LiMgTaO4 (space group P4122) / DFT-r2SCAN / D_calc: 5.87 g/cm³ / energy above the lowest-energy combination of other phases: 15 meV atom⁻¹ / E_coh per atom: 6.17 eV per atom
CuPd6PtS8 (space group P-4) / DFT-r2SCAN / formation energy from the elements: -0.43 eV per atom
Be4TeSe3 (space group Pmn21), start: r²SCAN / G0W0 from r2SCAN / minimum over k of Ec(k) − Ev(k) in r2SCAN-based G0W0: 4.38 eV / Eg,dir − Eg (G0W0 on r2SCAN): 0.00 eV
NaLiSn2N2 (space group Pm) / r2SCAN+rVV10 / formation energy from the elements: -0.26 eV per atom
BaPtBi (0001) surface (space group P-6m2) / DFT-r2SCAN / WF: 1.76 eV
Sc6Pd16Al7 (space group Fm-3m), interstitial H atom (H_i) / DFT-r2SCAN / single-atom hydrogen binding energy in the host: 0.77 eV / relaxation volume of one H interstitial: -4.5 Å3 / ΔM_tot of the cell on adding one H atom: 0.00 μ_B
ReSi15N32 (space group R-3) / DFT-r2SCAN / D_calc: 4.88 g/cm³ / energy above the lowest-energy combination of other phases: 429 meV atom⁻¹ / E_coh per atom: 5.32 eV per atom
ScRhMo2O8 (space group Immm) / r2SCAN+U / G: 96 GPa / Young's modulus (Y): 253 GPa
Y3Ni2RhAs3 (112) surface (space group Cmcm), nonmagnetic calculation / DFT-r2SCAN / specific surface energy: 1.41 J/m2
Al3RuO6 (space group C2) / DFT-HSE06 / calculated electronic band gap: 1.93 eV
CuBe3CoO5 (space group P63mc) / r2SCAN+U / G: 113 GPa / Young's modulus (Y): 289 GPa
Ti12Mo4N15 (001) surface (space group I4/mmm), slab: large / DFT-r2SCAN / r2SCAN-calculated hydrogen adsorption energy ΔE_H: -0.57 eV / r2SCAN-calculated nitrogen adsorption energy ΔE_N: -1.45 eV / r2SCAN adsorption energy of H relative to that of N: 0.88 eV
Sc2Fe2RuAl (space group C2/m) / DFT-r2SCAN / D_calc: 5.79 g/cm³ / energy above the lowest-energy combination of other phases: 37 meV atom⁻¹ / E_coh per atom: 4.94 eV per atom / D(EF): 0.68 per eV per atom
Tl3CdBr2Cl3 (space group C2/m) / r2SCAN+rVV10 / G: 8 GPa / Young's modulus (Y): 23 GPa
InSn2Te2I (space group Cmcm) / r2SCAN+rVV10 / compression modulus: 25 GPa
NaCrTiO4 (space group Pmc21) / DFT-r2SCAN / largest atom-resolved magnetic moment: 2.38 μ_B / magnetization: 0.00 T / energy of the lowest non-ferromagnetic order relative to the ferromagnetic state: -10.6 meV per magnetic atom
Re2Pt4N (space group P63/mmc) / DFT-r2SCAN / compression modulus: 312 GPa
β-CsBiS2 / DFT-r2SCAN / high-frequency dielectric constant ε∞ (r2SCAN): 5.14
K2Ba2Te3 (space group I213) / r2SCAN, of the electrons alone, at long wavelengths / optical refractive index: 2.237 / optical birefringence: 0.000
Tl2Ba5Mn5(SO4)12 (space group P1), (101) surface / r2SCAN+U / specific surface energy: 0.43 J/m2
CaAu2AsTe (space group P3m1) / DFT-r2SCAN / G: 14 GPa / Young's modulus (Y): 38 GPa
Zr10ON10 (space group P3) / DFT-r2SCAN (remark: with most of the surface rearranged) / particle elongation (Gibbs–Wulff construction): 1 / equilibrium crystal shape (ECS) flatness: 2.37 / percentage of total facet area from the dominant form in the equilibrium morphology: 51 % / area-weighted mean surface energy from the Wulff construction: 1.40 J/m2 / formation energy ΔEf for a 5 nm crystallite: -1.851 eV per atom / Wadell sphericity of the Wulff polyhedron: 0.81
YIr2 (space group P63/mmc) / DFT-r2SCAN / formation energy from the elements: -0.88 eV per atom [lab value: YIr2 (Fd-3m): formation enthalpy = -178.2 kJ/mol (powder, direct synthesis calorimetry at 1473 K)]
LuIr3Sn2 (space group P6mm) / DFT-r2SCAN / net magnetic moment μ: 0.00 μB per atom
ZnBeSe2 (space group I-42d) / HSE06 with spin-orbit coupling where it matters, at 300 K / HSE06 hole DOS mass: 0.86 m0
Gd17BiO27 (space group P3) / DFT-HSE06 / calculated lowest direct bandgap: 4.34 eV
palladium monoselenide (PdSe) (space group P42/m), (121) slab / DFT-r2SCAN / VBM depth below vacuum: 5.58 eV
Cd3Sn2TeI4Br4 (space group P-3m1) / r2SCAN+rVV10 / formation energy from the elements: -0.72 eV per atom
BeTiN2 (space group Pnma) / DFT-r2SCAN / net magnetic moment μ: 0.00 μB per atom
Ti7MoN8 (space group P63/mmc) / DFT-r2SCAN / D_calc: 5.91 g/cm³ / energy above the lowest-energy combination of other phases: 44 meV atom⁻¹ / E_coh per atom: 6.52 eV per atom / D(EF): 0.46 per eV per atom
Hf2In (space group P63/mmc) / DFT-r2SCAN / cell volume per atom: 21.6 Å^3/atom
Y10Pt5Bi (space group Aea2) / DFT-r2SCAN / D_calc: 8.38 g/cm³ / energy above the lowest-energy combination of other phases: 41 meV atom⁻¹ / E_coh per atom: 5.51 eV per atom / D(EF): 0.90 per eV per atom